First-principles data

We ran PBEsol on Fe2Pt3PdNi2 in Pmm2 and found that its atomic volume is 13.1 Å³/atom.

When HfZrSe4 in P-4m2 (at 3 GPa) is calculated with PBEsol (remark: without LO-TO splitting), the highest Γ-point phonon frequency is 240 1/cm.

We ran HSE06 on tetragonal germanium disulfide in I-42d and found that its theoretical minimum direct energy gap is 3.720 eV.

We ran TPSS on K3TaBi2O9 in P4/mmm (on the lattice of K3TaNb2O9) (remark: doubtful) and found that its density of electronic states g(E) within roughly 0.4 eV on either side of the Fermi level is 0.083 states/eV per atom.

We ran PBE0@PBE on rutile zinc fluoride in P4_2/mnm (+1.6% biaxial strain in the (001) plane) and found that its theoretical band gap is 6.80 eV. Experiment gives unstrained ZnF2 (P42/mnm) a band gap of 7.0 eV.

We ran PBEsol on PtNi3Ge2Si2 in Pm (+3.6% biaxial strain in the (100) plane) and found that its lattice parameter a is 5.118 Å, its lattice constant b is 3.581 Å, its c is 5.990 Å, its mass density is 8.663 g/cm3, its average nearest-neighbor distance is 2.337 Å and its distance from germanium to the closest atom in its first coordination shell is 2.393 Å.

When SnReS2Se2 in P3m1 (-1% biaxial strain in the (0001) plane) is calculated with LDA, the theoretical band gap is 0.00 eV.

We ran r2SCAN on Ca3GeO in Imma and found that its atomic volume is 20.9 Å³/atom. As measured, Ca3GeO (Pm-3m) has a volume of 21.14 Å³/atom (diffraction).

We ran PBEsol on CoRh in P4/mmm (at 3 GPa) and found that its density of electronic states g(E) within roughly 0.2 eV on either side of the Fermi level is 1.247 states/eV per atom, its near-E_F spin polarization is -27.81 % and its largest local magnetic moment (spin contribution) is 1.773 Bohr magnetons.

We ran GFN1-xTB (tight binding) on W4SSe7 in Pm (+0.5% biaxial strain in the (001) plane) and found that its theoretical minimum direct energy gap is 1.560 eV.

When MoRu in P-6m2 (+1% uniaxial strain along [11-20]) is calculated with PBEsol, the density of electronic states g(E) within roughly 0.2 eV on either side of the Fermi level is 0.914 states/eV per atom, the average band velocity magnitude at E_F is 4.995 10⁵ m/s, the elastic strain energy is 1.285 meV per atom and the σ_uniaxial (tensile > 0) is 2.820 GPa.

When Ti2W3 in Fmmm is calculated with PET-MAD-S 1.6 (machine-learned potential), the ΔE_f is -0.06 eV per atom.